cubic strontium fluoride in No. 225; PBEsol; calculated largest gap near E$_{F}$: 6.946 eV; calculated gap between the highest occupied and lowest unoccupied levels: 6.946 eV
rhombohedral copper chromium disulfide in No. 160, Mn incorporated on the Cr sublattice, 1 in 7; r2SCANh; calculated largest gap near E$_{F}$: 0.794 eV; calculated gap between the highest occupied and lowest unoccupied levels: 0.000 eV; total spin magnetic moment of the cell: 22 Bohr magnetons; largest single-site spin moment (m$_{max}$): 4.169 Bohr magnetons; vs experimental value: CuCrS2 (R3m): band gap 0.83 eV (nanostructure, UV-vis-NIR absorption)
orthorhombic Ba$_{2}$SrTi$_{3}$O$_{9}$ in No. 25; PBE0; calculated largest gap near E$_{F}$: 4.024 eV; calculated gap between the highest occupied and lowest unoccupied levels: 4.024 eV
monoclinic InGa$_{3}$Al$_{2}$N$_{6}$ in No. 8, neutral native N interstitial, 24-atom cell; LDA; calculated largest gap near E$_{F}$: 0.438 eV; calculated gap between the highest occupied and lowest unoccupied levels: 0.438 eV
monoclinic HfZrSi$_{2}$O$_{8}$ in No. 6, neutral native O interstitial, 24-atom cell; PBE; calculated largest gap near E$_{F}$: 3.891 eV; calculated gap between the highest occupied and lowest unoccupied levels: 3.891 eV
hexagonal In$_{2}$GaAlO$_{6}$ in No. 187, S incorporated on the O sublattice (next to 1 Al), 1 in 24; LDA; calculated largest gap near E$_{F}$: 1.611 eV; calculated gap between the highest occupied and lowest unoccupied levels: 1.611 eV
hexagonal Sc$_{2}$H$_{3}$P$_{3}$O$_{9}$ in No. 176, neutral vacant H site, 34-atom cell; r2SCAN0 (remark: doubtful); calculated largest gap near E$_{F}$: 4.605 eV
orthorhombic Ge$_{2}$SSe in No. 31, neutral Se on the S site, under +2.4% of biaxial strain in the (010) plane (on the ordered crystal's own axes), 32-atom cell; optB88-vdW; calculated largest gap near E$_{F}$: 1.100 eV; calculated gap between the highest occupied and lowest unoccupied levels: 1.100 eV; vs experimental value: undoped Ge2SSe (alloy, Pnma): band gap 1.38 eV (polarised absorption and photoreflectance)
rhombohedral chromia in No. 167; r2SCAN; calculated largest gap near E$_{F}$: 2.483 eV; calculated gap between the highest occupied and lowest unoccupied levels: 2.483 eV; vs experimental value: band gap 3.3 eV (mostly optical)
In2AlN3 in P-3m1, Sn substituting for In (site 1 of 2), 6.25% Sn; PBE; calculated largest gap near E$_{F}$: 0.588 eV; calculated gap between the highest occupied and lowest unoccupied levels: 0.000 eV
tetragonal Li$_{2}$PtH$_{4}$ in No. 139, neutral vacant Li site, 28-atom cell; HSEsol; calculated largest gap near E$_{F}$: 2.655 eV; calculated gap between the highest occupied and lowest unoccupied levels: 0.000 eV; total spin magnetic moment of the cell: 0.977 Bohr magnetons; largest single-site spin moment (m$_{max}$): 0.149 Bohr magnetons
trigonal LaLuO$_{2}$S in No. 156, Ca incorporated on the La sublattice, under +1.5% of biaxial strain in the (0001) plane (on the ordered crystal's own axes), 1 in 7; HSEsol; calculated largest gap near E$_{F}$: 3.046 eV; calculated gap between the highest occupied and lowest unoccupied levels: 0.000 eV; total spin magnetic moment of the cell: 1 Bohr magnetons; largest single-site spin moment (m$_{max}$): 0.246 Bohr magnetons
CdTe in R3m, Cl substituting for Te, under +1% of biaxial strain in the (111) plane, 25% Cl; PBEsol; calculated largest gap near E$_{F}$: 0.402 eV; calculated gap between the highest occupied and lowest unoccupied levels: 0.000 eV; vs experimental value: undoped CdTe (phase not stated): band gap 1.44 eV (298 K, one of two phases listed, phase not identified)
rhombohedral InAlPAs in No. 160; PBE; calculated largest gap near E$_{F}$: 0.632 eV; calculated gap between the highest occupied and lowest unoccupied levels: 0.632 eV
orthorhombic GeSiO$_{4}$ in No. 65, neutral vacant Ge site, under +1.6% of biaxial strain in the (001) plane ({001} on the underlying tetragonal axes), 24-atom cell; PBEsol (remark: doubtful: the moment doesn't fit the electron count, so bands are partly filled on this k-mesh); calculated largest gap near E$_{F}$: 2.609 eV; calculated gap between the highest occupied and lowest unoccupied levels: 0.000 eV
trigonal Si$_{6}$C$_{5}$Ge in No. 157, Sn incorporated on the Si sublattice (site 3 of 3), 1 in 18; HSE06@PBE; calculated largest gap near E$_{F}$: 2.215 eV; calculated gap between the highest occupied and lowest unoccupied levels: 2.215 eV